Calculated properties

Calculations on the point defect Bi_Te (site 3 of 3) in Zn₄SeTe₃ in No. 160 (1 out of 12) with GGA-PBE yield a lattice parameter a of 4.289 Å, a cell parameter along the c axis of 42.40 Å, a mean dopant-site bond length (CN = 4) of 2.694 Å and a relative change in volume per atom of 0.380 %.
With r²SCAN, we obtain for In₂GaN₃ in No. 156 a lattice parameter a of 3.415 Å and a cell parameter along the c axis of 8.422 Å.
Measurements on Li3OBr (Pm-3m) find a = 4.02 Å (antiperovskite). With GGA-PBEsol, we obtain for antiperovskite Li₃OBr in No. 221 a lattice parameter a of 3.938 Å.
With rev-vdW-DF2, we obtain for vanadium on the Mo site in WMoTe₄ in No. 164 (1 out of 6) a lattice parameter a of 3.541 Å, a cell parameter along the c axis of 27.99 Å, a mean dopant-site bond length (CN = 6) of 2.694 Å and a relative change in volume per atom of -0.348 %.
Calculations on HfTi₂N₃ in No. 164 with GGA-PBEsol yield a lattice parameter a of 3.059 Å and a cell parameter along the c axis of 7.423 Å.
Calculations on Mg2PBr in P-6m2 with GGA-PBEsol yield a lattice parameter a of 4.584 Å, a cell parameter along the c axis of 5.329 Å, a theoretical density of 2.731 g/cm³, a mean nearest-neighbour (NN) spacing of 2.647 Å and an average distance between Br and its 5 nearest neighbours of 2.654 Å.
In experiments on P3N5 (Imm2), a = 2.613, b = 12.872, c = 4.4 Å (diffraction, on the paper's own axes) and the density is 3.65 g/cm³ (γ). With GGA-PBEsol, we obtain for γ-P₃N₅ a lattice parameter a of 2.618 Å, a b of 12.91 Å, a cell parameter along the c axis of 4.410 Å, a theoretical density of 3.630 g/cm³, a mean nearest-neighbour (NN) spacing of 1.667 Å and an average distance between P and its 4 nearest neighbours of 1.697 Å.
In the lab, Nb3B2 (P4/mbm) shows a = 6.185, c = 3.28 Å (tetragonal) and a density of 7.99 g/cm³ (D5a, tetragonal, calculated from lattice constants, X-ray). Calculations on Nb₃B₂ in No. 127 with GGA-PBEsol yield a lattice parameter a of 6.164 Å, a cell parameter along the c axis of 3.267 Å, a theoretical density of 8.037 g/cm³, a mean nearest-neighbour (NN) spacing of 2.216 Å and a minimum interatomic distance of 1.845 Å.
Calculations on CdZnTe₂ in No. 156 with r²SCAN yield a lattice parameter a of 4.460 Å, a cell parameter along the c axis of 7.393 Å, a theoretical density of 5.645 g/cm³, a mean nearest-neighbour (NN) spacing of 2.701 Å and a minimum interatomic distance of 2.652 Å.
With r²SCAN, we obtain for LiGa₃ in No. 221 a lattice parameter a of 4.003 Å.
With r²SCAN, we obtain for the point defect Ta_Nb (site 5 of 5) in TiNb₇N₈ in No. 25 (7.14% Ta doping) a lattice parameter a of 2.964 Å, a b of 11.05 Å, a cell parameter along the c axis of 5.138 Å, a mean dopant-site bond length (CN = 6) of 2.195 Å and a relative change in volume per atom of -0.007 %.
Experimentally, BaO2 (I4/mmm) has a = 3.816, c = 6.851 Å (C11, tetragonal). Calculations on tetragonal BaO2 in I4/mmm with GGA-PBEsol yield a lattice parameter a of 3.773 Å and a cell parameter along the c axis of 6.752 Å.
With GGA-PBEsol, we obtain for Sn2Ge3Si3 in P1 a lattice parameter a of 4.091 Å, a b of 7.061 Å and a cell parameter along the c axis of 7.123 Å.
Calculations on Au₃Cu in No. 123 with GGA-PBEsol yield a lattice parameter a of 2.836 Å, a cell parameter along the c axis of 7.762 Å, a theoretical density of 17.41 g/cm³, a mean nearest-neighbour (NN) spacing of 2.710 Å and a minimum interatomic distance of 2.668 Å.
With GGA-PBE, we obtain for the point defect In_Ti (site 2 of 2) in TiSiO₄ in No. 3 (1 out of 6) a lattice parameter a of 5.981 Å, a b of 5.454 Å, a cell parameter along the c axis of 9.585 Å, a mean dopant-site bond length (CN = 4) of 2.031 Å and a relative change in volume per atom of 4.125 %.
Calculations on WPb₂ in No. 180 with GGA-PBE yield a lattice parameter a of 5.572 Å, a cell parameter along the c axis of 7.632 Å, a theoretical density of 14.52 g/cm³, a mean nearest-neighbour (NN) spacing of 2.996 Å and a minimum interatomic distance of 2.996 Å.